{"compound": "PtFe4Ni3", "space_group": "C2, no. 5", "system": "uniaxially strained by +1.5% along [100]", "method": "HSE06", "density of states within about 0.2 eV of the Fermi level [states/eV per atom]": 0.299, "spin polarisation near the Fermi level [%]": -35.03, "largest spin moment on one atom [μB]": 3.313}
{"compound": "Co4Ru3Al", "space_group": "Cm", "method": "TM", "magnetic moment [μB/atom]": 0.68}
{"compound": "Ni7Ge4", "space_group": "Imm2, no. 44", "method": "PBEsol", "volume [Å³/atom]": 12.0}
{"compound": "C16H11BrO", "space_group": "P21/c, no. 14", "method": "HSE06+D3", "calculated smallest direct gap [eV]": 2.760, "hole mass (harmonic mean over directions) [m_e]": 4.396}
{"compound": "VTiMoS6", "space_group": "P3m1, no. 156", "method": "HSE06+D3(BJ)", "spin polarisation near the Fermi level [%]": 11.36, "largest spin moment on one atom [μB]": 1.051}
{"compound": "AlPSnS", "space_group": "P3m1, no. 156", "method": "LDA", "volume [Å³/atom]": 23.1}
{"compound": "Sn7Ge5Pb2", "space_group": "Cm", "method": "PET-MAD-S 1.6 (machine-learned potential)", "lowest optical phonon at the zone centre (negative if imaginary) [cm⁻¹]": 27.68}
{"compound": "Lu3ZrAs4", "space_group": "Cmmm", "method": "PET-OMat-S (machine-learned potential)", "remark": "without LO-TO splitting", "highest zone-center phonon [cm-1]": 202}
{"compound": "arsenopyrite-type IrN2", "method": "LDA", "calculated band gap [eV]": 0.34}
{"compound": "AgBiS2", "space_group": "R-3m, no. 166", "method": "PBEsol+D3", "calculated band gap [eV]": 0.38, "experimental value": "AgBiS2 (alloy, Fm-3m): band gap 0.79 eV (photothermal deflection spectroscopy)"}
{"compound": "Li2CaZrAs4", "space_group": "P4mm", "system": "+1.5% biaxial strain in the (110) plane", "method": "LDA", "calculated band gap [eV]": 0.00}
{"compound": "MnZnSc4Se8", "space_group": "F-43m", "method": "PBEsol+U", "magnetic moment [μB/atom]": 0.36}
{"compound": "Co2Pd4Ni3", "space_group": "C2/m, no. 12", "method": "r2SCAN", "magnetic moment [μB/atom]": 0.87}
{"compound": "ReNiSn", "space_group": "P-42m", "method": "PBEsol", "volume [Å³/atom]": 16.4}
{"compound": "Cs4Pd2Te3Se", "space_group": "Cmc21, no. 36", "system": "ordering with Cm symmetry, 50% of pairs unlike", "method": "r2SCAN", "hole mass (harmonic mean over directions) [m_e]": 2.107, "energy relative to the Pm order [meV/atom]": 2.314}
{"compound": "Fe2Co3Ge", "space_group": "C2/m, no. 12", "method": "PBEsol", "volume [Å³/atom]": 11.1}
{"compound": "Pt3Au", "space_group": "Pm-3m, no. 221", "method": "EAM (force field)", "remark": "without LO-TO splitting", "highest zone-center phonon [cm-1]": 148}
{"compound": "Mn3Sn", "space_group": "P63/mmc, no. 194", "system": "under 2 GPa pressure", "method": "rVV10", "volume [Å³/atom]": 13.8}
{"compound": "Mn7Ga", "space_group": "I4/mmm, no. 139", "method": "PBEsol", "elastic constant C13 [GPa]": 221.0, "elastic constant C33 [GPa]": 249.9, "elastic constant C44 [GPa]": 154.1, "largest spin moment on one atom [μB]": 2.336, "Poisson's ratio (Hill average)": 0.343, "longitudinal speed of sound in a polycrystal [km/s]": 6.368}
{"compound": "LaPt3B", "space_group": "P4mm, no. 99", "method": "HSE06", "elastic constant C33 [GPa]": 258.0, "elastic constant C44 [GPa]": 55.29, "Poisson's ratio (Hill average)": 0.337, "longitudinal speed of sound in a polycrystal [km/s]": 4.239, "transverse speed of sound in a polycrystal [km/s]": 2.104, "elastic Debye temperature [K]": 275.4}
{"compound": "Ca2BiI", "space_group": "R-3m, no. 166", "method": "HSE06", "formation energy [eV/atom]": -1.31}
{"compound": "AgAuGa2S4", "space_group": "P2221", "method": "r2SCAN", "remark": "doubtful: it includes the strain energy of another functional's geometry", "formation energy [eV/atom]": -0.54}
{"compound": "Zr4B3C", "space_group": "Pm-3m, no. 221", "method": "LDA", "density of states within about 0.2 eV of the Fermi level [states/eV per atom]": 0.492}
{"compound": "Ba4SiGe3N8", "space_group": "P-4, no. 81", "method": "HSE06", "lattice constant a [Å]": 5.715, "lattice constant c [Å]": 7.500, "density [g/cm³]": 6.151, "mean distance to the nearest neighbour [Å]": 2.056}
{"compound": "ZnInGaSe3Te", "space_group": "P1, no. 1", "system": "uniaxially strained by +2.4% along [100]", "method": "PBEsol", "volume [Å³/atom]": 27.1}
{"compound": "Pb3SrTa2O9", "space_group": "P-3m1", "method": "HSEsol", "calculated smallest direct gap [eV]": 3.777}
{"compound": "Mn4NiAl5", "space_group": "P4/mmm, no. 123", "system": "under biaxial strain of -2% in the (100) plane", "method": "PBEsol", "density of states within about 0.2 eV of the Fermi level [states/eV per atom]": 0.523, "spin polarisation near the Fermi level [%]": -32.89, "largest spin moment on one atom [μB]": 2.170, "energy relative to the unstrained cell [meV/atom]": 8.962, "mean in-plane stress, positive in tension [GPa]": -5.945}
{"compound": "V3Mn2Al", "space_group": "P4/mmm, no. 123", "method": "r2SCAN+rVV10", "formation energy [eV/atom]": -0.15}
{"compound": "Pb3Sn3SSe5", "space_group": "P3m1, no. 156", "method": "TPSS", "remark": "doubtful: the gap is so narrow that the bands may be inverted", "hole mass (harmonic mean over directions) [m_e]": 0.220}
{"compound": "UCo4Sn", "space_group": "F-43m", "method": "PBEsol", "volume [Å³/atom]": 13.4}
{"compound": "BaAu2SnSeS3", "space_group": "P1", "method": "PBEsol", "calculated band gap [eV]": 0.61}
{"compound": "As2O3", "space_group": "R3m, no. 160", "method": "HSE06+D3", "volume [Å³/atom]": 18.5, "experimental value": "As2O3 (P21/c): volume 16.56 Å³/atom (diffraction)"}